DFT results

We ran rev-vdW-DF2 on Re₂C [P6₃/mmc] and found that its density is 18.38 g/cm³, its energy above competing phases is -35 meV/atom and its states at Fermi level is 0.25 per eV per atom. We ran Meep, on r2SCAN+rVV10 with the gap of HSE06 on SnIrTe [P2₁/c] and found that its wire-grid extinction ratio at 248 nm is 34.6 dB and its wire-grid transmittance at 248 nm is 48 %. We ran r2SCAN, from the optical spectrum on Sr₂Pt₃Si₅ [Ibam] and found that its plasma energy of the free electrons is 3.40 eV. We ran HSE06 hybrid DFT on Ba2YInTe5 [Cmc21] and found that its theoretical least direct gap is 1.47 eV, its density is 5.58 g/cm³ and its energy above competing phases is 2 meV/atom. In experiments on it, the band gap is 1.36 eV (powder, diffuse reflectance).